HfVS₄ (P2/m), sheet, 1 layer by PBE+D3(BJ) => electronic density of states near the Fermi level (within about 0.2 eV) 0.448 states/eV per atom, spin polarisation in the vicinity of the Fermi level 91.08 %, maximum local spin moment 1.026 Bohr magnetons
MnFePtCo(110) slab (P4mm), 8.0 Å film by optB86b-vdW => electronic density of states near the Fermi level (within about 0.2 eV) 0.896 states/eV per atom, spin polarisation in the vicinity of the Fermi level -37.95 %, maximum local spin moment 3.783 Bohr magnetons
PdNiGeSi (Pmm2) by DFT (LDA) => electronic density of states near the Fermi level (within about 0.4 eV) 0.293 states/eV per atom
tin(II) oxide (Pmn2₁), sheet, 4 layers by DFT (LDA) (remark: doubtful: this method may have relaxed the cell to another structure than the given one) => hole effective mass mh* harmonically averaged over directions 2.438 m_0
ordered Ga₀.₅Al₀.₅P₀.₅Sb₀.₅(112̄0) slab (P3m1), 4.1 Å film by DFT-PBE => ionization potential 5.42 eV
CoFe₂(010) slab (Cmmm), 17.6 Å film by DFT (LDA) => calculated VBM–CBM gap 0.00 eV
TiSnO₄(100) slab (I4̄m2), 3.8 Å film by DFT-r2SCAN => ionization potential 8.05 eV
TiSiO4 (Imm2) by DFT-PBEsol => length of lattice vector a 5.613 Å, cell parameter along the b axis 9.609 Å, c lattice constant 9.374 Å, mass per unit volume 1.839 g/cc, average nearest-neighbor distance 1.668 Å, shortest nearest-neighbor distance 1.620 Å
FeCo₇ (P4/mmm) by DFT-PBE => electronic density of states near the Fermi level (within about 0.4 eV) 1.106 states/eV per atom, spin polarisation in the vicinity of the Fermi level -53.06 %, maximum local spin moment 2.571 Bohr magnetons
ordered HfSTe₀.₇₅Se₀.₂₅ (Cm) by rev-vdW-DF2 => electronic density of states near the Fermi level (within about 0.4 eV) 0.131 states/eV per atom
aluminium trichloride, sheet by HSE03 => ionization potential 8.80 eV
PdZnAl₄(100) slab (I422), 12.4 Å film by DFT (LDA) => work function φ 4.48 eV
ordered NaZnAs₀.₂₅P₀.₂₅Sb₀.₅ (I4mm) by DFT-PBEsol (remark: doubtful) => electronic density of states near the Fermi level (within about 0.4 eV) 0.067 states/eV per atom
ordered Hf₀.₂₅Zr₀.₇₅SiS (I4mm), N_S (next to 5 Zr), 1 in 8 by DFT-PBEsol (remark: doubtful) => ΔE_sub 1.79 eV
ordered Mg₀.₇₅Zn₀.₂₅O(100) slab (I4/mmm), 6.4 Å film by DFT-PBE => ionization potential 4.83 eV
Pb4HfZrSn2O12 (Amm2) by DFT-PBEsol => mass per unit volume 9.078 g/cc, average nearest-neighbor distance 2.129 Å, length of lattice vector a 8.160 Å, cell parameter along the b axis 8.207 Å, c lattice constant 8.346 Å, average bond length from Hf to its 6 closest atoms 2.067 Å
FePtNi₆ (Fm3̄m), Co_Pt, 1 in 4 by DFT-PBEsol => electronic density of states near the Fermi level (within about 0.4 eV) 1.178 states/eV per atom, spin polarisation in the vicinity of the Fermi level -54.87 %, cell spin magnetic moment 28.23 Bohr magnetons, maximum local spin moment 2.960 Bohr magnetons
CrPI (R3m) by DFT (LDA) => net magnetic moment μ 0.67 μB/atom
Nb₄CN₂(100) slab (I4̄m2), 10.9 Å film by DFT-PBE => calculated VBM–CBM gap 0.00 eV
Cs₂AgBiF₆ (Fm3̄m), In_Ag, 1 in 4 by DFT-PBEsol => length of lattice vector a 9.382 Å, doped-site bond distance d_avg, averaged over the 6 nearest neighbours 2.549 Å, relative change in mean atomic volume 2.067 %
ordered Al₀.₅Ga₀.₅B₅N₅As (P1) by GFN1-xTB (tight binding) => ω_max(Γ) of the simulation cell 1328 cm⁻¹
Ga₅AlN₆ (P3m1), Cd_Ga (site 5 of 5), 1 in 20 by DFT-r2SCAN => ΔE_sub 4.11 eV
cubic BaTiO3 (Pm-3m) by DFT (LDA) => length of lattice vector a 3.945 Å, mass per unit volume 6.305 g/cc, average nearest-neighbor distance 2.136 Å, average bond length from Ba to its 12 closest atoms 2.790 Å; vs measured: a = 4.035 Å (298 K, diffraction), density = 6 g/cm³ (cubic perovskite, approximate)
TiSnS4 (P2/m) by RPBE (remark: doubtful: it includes the strain energy of another functional's geometry) => heat of formation -0.72 eV/atom
Au3Ag3In2 (P2), neutral In vacancy, 32-atom cell by DFT-r2SCAN (remark: doubtful) => electronic density of states near the Fermi level (within about 0.4 eV) 0.262 states/eV per atom
ordered Ta₂Se₀.₅S₀.₅(110) slab (P4mm), 9.4 Å film by DFT-PBEsol => work function φ 4.12 eV
Zr2Zn (I4/mmm), (100) surface, 4.9 Å film by DFT (LDA) => electronic density of states near the Fermi level (within about 0.2 eV) 1.250 states/eV per atom
MgGeCS (Pmm2) by PBE+D3 => average volume per atom 16.9 Å³ per atom
Si5C (P3m1) by GFN1-xTB (tight binding) => electronic density of states near the Fermi level (within about 0.4 eV) 0.087 states/eV per atom
Cu₃VSeS₃ (R3m) by DFT-PBE => average electronic part of the relative permittivity 7.359, mean long-wavelength refractive index 2.713
TiTaO₄(110) slab (I4₁md), 7.1 Å film by DFT-r2SCAN (remark: doubtful: it includes the strain energy of another functional's geometry) => surface energy σ 1.15 J/m2
α-germanium(II) selenide (Pnma), sheet, 2 layers by HSE06@PBE => ionization potential 4.79 eV; vs measured: GeSe (orthorhombic (GeS-type, Pnma)): ionisation energy = 5.47 eV (photoemission)